First-principles data

formula	symmetry	case	theory	remark	calculated bandgap energy [eV]	experiment
orthorhombic Ag<sub>2</sub>SnTe<sub>3</sub>	Cmc2<sub>1</sub>, orthorhombic	(110) slab, 20.2 Å slab	GAM	-	0.48	bulk Ag2SnTe3 (phase not stated): band gap 0.08 eV (thermal gap, transport)
Co2VSiGe	Cmcm	-	PBEsol	-	0.00	-
hexagonal OSr	P6<sub>3</sub>/mmc, hexagonal	-	rMS-RPBEl	-	3.12	OSr (Fm-3m): band gap 5.8 eV
rhombohedral As<sub>2</sub>Ga<sub>5</sub>N<sub>2</sub>Sb	R3m, rhombohedral	(11-20) slab, 7.4 Å slab	HSE06	-	1.74	-
orthorhombic Ni<sub>2</sub>SiSr	Pmmn, orthorhombic	(100) slab, 7.9 Å slab	r2SCAN	-	0.00	-
Al<sub>2</sub>Mo<sub>2</sub>Ti	-	(100) film, thickness: approx. 10 Å, indexing: ordered cell	HSE06	-	0.00	-
orthorhombic Cu<sub>2</sub>GaNi<sub>3</sub>	Cmmm, orthorhombic	(010) slab, 10.9 Å slab	HSE06	-	0.00	-
orthorhombic CuGeO<sub>3</sub>	-	sheet, 2-layer stack	PBEsol+DMFT	not the ground state	3.24	bulk CuGeO3 (Pmma): optical gap 3.5 eV (roughly, at an unstated temperature, from the absorption edge)
PbSb2O6	P-31m	-	SCAN	-	2.47	band gap 3.54 eV (powder, UV-vis diffuse reflectance)
monoclinic PbS<sub>2</sub>Sn	P2<sub>1</sub>/c, monoclinic	sheet, 1-layer slab	GW (G0W0 from r2SCAN)	-	2.76	bulk PbS2Sn (Pnma): optical gap 1.05 eV
cubic AlCoCuRu	F-43m, cubic	(110) slab, 4.1 Å slab	PBEsol	-	0.00	-
tetragonal Au<sub>4</sub>Sc<sub>5</sub>Zr	P4/mmm, tetragonal	(110) slab, 9.3 Å slab	mBEEF	-	0.00	-
monoclinic Cu<sub>4</sub>FeGa<sub>3</sub>S<sub>8</sub>	C2, monoclinic	-	HSE06	-	1.20	-
trigonal Co<sub>3</sub>FePd<sub>2</sub>	P-3m1, trigonal	(10-10) slab, 9.0 Å slab	HSE06	-	0.00	-
Ca3Sc2HfAs6	C2/m	(010) surface, 5.9 Å film	HISS	-	0.00	-
LaPtGa2	Cmcm	(001) surface, 8.6 Å film	PBEsol	-	0.00	-
tetragonal Cu<sub>3</sub>Pd	I4/mmm, tetragonal	-	HISS+SOC	-	0.00	Cu3Pd (Fm-3m): band gap 0 eV (a metal, no gap)
monoclinic AgAlCdTe<sub>3</sub>	Cm, monoclinic	(010) slab, 4.4 Å slab	HSE06	-	2.79	-
Ca4Ag2Ga	R-3m	(10-11) surface, 8.8 Å film	PBEsol	-	0.00	-
SrSn4	Cmcm	(110) surface, 9.1 Å film	r2SCAN+SOC	-	0.00	bulk SrSn4 (Cmcm): band gap 0 eV (a metal, no gap)
orthorhombic Bi<sub>3</sub>GeO<sub>7</sub>	C222<sub>1</sub>, orthorhombic	-	r2SCAN	-	0.00	-
Pb2SeTe	Pmn21	(100) surface, 4.5 Å film	HISS	-	1.95	bulk PbSe0.5Te0.5 (alloy, Fm-3m): band gap 0.3 eV (300 K, optical gap)
hexagonal HfTe	P-6m2, hexagonal	(11-20) slab, 5.5 Å slab	PBEsol	-	0.00	-
CaS2	Immm	-	HSE06	-	1.19	-
monoclinic Ga<sub>2</sub>Sr<sub>5</sub>	C2/c, monoclinic	(001) slab, 4.0 Å slab	HSE06	-	0.00	-
tetragonal Ca<sub>6</sub>GaZn	I4/mmm, tetragonal	(100) slab, 10.5 Å slab	PBEsol	-	0.00	-
monoclinic Mo<sub>8</sub>Ta<sub>3</sub>	C2/m, monoclinic	(001) slab, 11.9 Å slab	HSE06	-	0.00	-
orthorhombic Al<sub>4</sub>Au<sub>3</sub>Ca<sub>2</sub>Si<sub>2</sub>	Cmmm, orthorhombic	(110) slab, 12.2 Å slab	LDA	-	0.00	-
GaAs	P42/mnm	-	LDA	-	0.50	GaAs (cubic, F-43m): band gap 1.42 eV (direct)
HfV5	P2/m	-	HSE06	-	0.00	-
cubic Cs<sub>2</sub>I<sub>6</sub>Po	Fm-3m, cubic	(111) slab, 13.5 Å slab	HSE06	-	2.65	-
tetragonal CoRh<sub>2</sub>Ti<sub>2</sub>Zr	I4mm, tetragonal	-	HSE06	-	0.00	-